- chalcopyrite MgSiAs2 (No. 122): r²SCAN calculated smallest direct gap 1.523 eV [experiment: band gap = 1.83 eV]
- WMoTe4 (No. 164): PBEsol mean electron effective mass 0.48 electron masses
- Ag3Cu2NiSn2 (No. 160), at a pressure of 8 GPa: SevenNet-l3i5 (machine-learned potential) volume 15.7 Å³ per atom
- AgAlO2 (P3m1): PBEsol volume 12.3 Å³ per atom [experiment: AgAlO2 (P63/mmc): volume = 11.09 Å³/atom (diffraction)]